Q: What does DFT (r2SCAN) give for O'3-NaNiO2 (+1.5% (001) biaxial strain)?
A: The highest spin magnetic moment among all atomic sites is 0.860 μ_B, the energy relative to the unstrained structure is 3.928 meV/atom and the average in-plane stress (tensile positive) is 4.381 GPa.
Experiment gives unstrained NaNiO2 (monoclinic Jahn-Teller distorted layered structure, C2/m) an ordered moment of 1 μB (powder, for Ni, neutron diffraction).

Task: estimate the DFT-PBEsol result for GeCu2O4 (space group C2/c) (-0.5% (110) biaxial strain) (remark: doubtful: it relaxed to a cell whose proportions differ from the given one's by over 8%).
Answer: highest spin magnetic moment among all atomic sites 0.550 μ_B, energy relative to the unstrained structure 0.366 meV/atom and average in-plane stress (tensile positive) -0.744 GPa
As measured, unstrained GeCu2O4 (I41/amd) has an ordered moment of 0.89 μB (for Cu, 2 K, neutron powder diffraction).

Q: What does vdW-DF2 give for RuF2I2 (space group Cmmm)?
A: The highest spin magnetic moment among all atomic sites is 1.318 μ_B.

Q: What does optB88-vdW+SOC give for OsCl2F6 (space group R-3)?
A: The highest spin magnetic moment among all atomic sites is 1.414 μ_B and the maximum absolute local orbital moment is 0.366 μ_B.